{"compound": "CsRbLi4I6", "space_group": "#12", "method": "PBE", "formation energy per atom [eV per atom]": -1.41}
{"compound": "AgCuAl", "space_group": "#44", "method": "PBE", "remark": "doubtful: it includes the strain energy of another functional's geometry", "formation energy per atom [eV per atom]": -0.09}
{"compound": "hexagonal GaS", "system": "free-standing 2D crystal, 1L", "method": "r2SCAN", "remark": "doubtful: it includes the strain energy of another functional's geometry", "formation energy per atom [eV per atom]": -0.79}
{"compound": "HfZrSe2Te2", "space_group": "P2/m", "method": "PBE+D3(BJ)", "formation energy per atom [eV per atom]": -1.09}
{"compound": "NbMoSe4", "space_group": "Pmma", "system": "sheet, 1 layer", "method": "PBE+D3(BJ)", "formation energy per atom [eV per atom]": -0.63}
{"compound": "Tl3NSe3", "space_group": "#160", "method": "r2SCAN", "remark": "doubtful: it includes the strain energy of another functional's geometry", "formation energy per atom [eV per atom]": 0.05}
{"compound": "Ti2TaPd3Ge3", "space_group": "#38", "method": "r2SCAN", "remark": "doubtful: it includes the strain energy of another functional's geometry", "formation energy per atom [eV per atom]": -0.59}
{"compound": "Cu8O2SeS", "space_group": "F-43m", "method": "PBEsol", "formation energy per atom [eV per atom]": -0.16}
{"compound": "GeBiSbTe4", "space_group": "#160", "method": "PBE", "remark": "doubtful: it includes the strain energy of another functional's geometry", "formation energy per atom [eV per atom]": -0.15}
{"compound": "PdNiSi2", "space_group": "#31", "method": "r2SCAN", "formation energy per atom [eV per atom]": -0.44}
{"compound": "HfTiSi4", "space_group": "Amm2", "method": "PBE", "formation energy per atom [eV per atom]": -0.56}
{"compound": "GaSe", "space_group": "#194", "expt.": "GaSe (phase not stated): formation enthalpy -38.5 kcal/mol (298 K)", "method": "PBEsol", "remark": "doubtful: it includes the strain energy of another functional's geometry", "formation energy per atom [eV per atom]": -0.36}
{"compound": "FeB-type YPt", "space_group": "#62", "expt.": "formation enthalpy -208 kJ/mol, or -1.078 eV/atom (powder, direct synthesis calorimetry at 1473 K)", "method": "PET-MAD-S 1.6 (machine-learned potential)", "formation energy per atom [eV per atom]": -1.36}
{"compound": "In6Te3Se2S", "space_group": "#8", "method": "PET-OMat-S+D3(BJ) (machine-learned potential)", "formation energy per atom [eV per atom]": -0.38}
{"compound": "InGaScAlO6", "space_group": "Cm", "method": "LDA", "remark": "doubtful: it includes the strain energy of another functional's geometry", "formation energy per atom [eV per atom]": -2.68}
{"compound": "In2GaSb3", "space_group": "#44", "method": "LAK", "remark": "doubtful: it includes the strain energy of another functional's geometry", "formation energy per atom [eV per atom]": -0.29}
{"compound": "ScAlN2", "space_group": "Pmmn", "method": "LDA", "remark": "doubtful: it includes the strain energy of another functional's geometry", "formation energy per atom [eV per atom]": -1.86}
{"compound": "MgZn4S5", "space_group": "#44", "method": "LDA", "remark": "doubtful: it includes the strain energy of another functional's geometry", "formation energy per atom [eV per atom]": -1.02}
{"compound": "GaAl3As3Sb", "space_group": "#8", "method": "PBEsol", "remark": "doubtful: it includes the strain energy of another functional's geometry", "formation energy per atom [eV per atom]": -0.32}
{"compound": "TaNbO5", "space_group": "#10", "method": "PBE", "formation energy per atom [eV per atom]": -2.73}
{"compound": "YInZn2Si2N6", "space_group": "P1", "method": "r2SCAN+rVV10", "remark": "doubtful: it includes the strain energy of another functional's geometry", "formation energy per atom [eV per atom]": -1.02}
{"compound": "ZrTiSi2", "space_group": "#11", "method": "r2SCAN+rVV10", "formation energy per atom [eV per atom]": -0.88}
{"compound": "CoNiGeSi", "space_group": "#4", "method": "PBE", "remark": "doubtful: it includes the strain energy of another functional's geometry", "formation energy per atom [eV per atom]": -0.31}
{"compound": "In2Ga4PSbAs4", "space_group": "#6", "method": "LDA", "formation energy per atom [eV per atom]": -0.24}
{"compound": "SnGe2SiO8", "space_group": "#3", "method": "PBE", "formation energy per atom [eV per atom]": -1.77}
{"compound": "CoPdGe2", "space_group": "#4", "method": "PBEsol", "formation energy per atom [eV per atom]": -0.26}
{"compound": "AlIn2GaP3As", "space_group": "P1", "method": "r2SCAN+rVV10", "remark": "doubtful: it includes the strain energy of another functional's geometry", "formation energy per atom [eV per atom]": -0.45}
{"compound": "GaAlSb2", "space_group": "#8", "method": "LDA", "remark": "doubtful: it includes the strain energy of another functional's geometry", "formation energy per atom [eV per atom]": -0.13}
{"compound": "In2Ga2As3P", "space_group": "#42", "method": "PBEsol", "formation energy per atom [eV per atom]": -0.24}
{"compound": "TaW", "space_group": "Cmmm", "method": "PBE", "formation energy per atom [eV per atom]": -0.06}
{"compound": "In3Al2BP3Sb3", "space_group": "#157", "method": "PET-OMat-S (machine-learned potential)", "formation energy per atom [eV per atom]": -0.12}
{"compound": "AuGe2", "space_group": "#225", "method": "PBEsol", "formation energy per atom [eV per atom]": 0.05}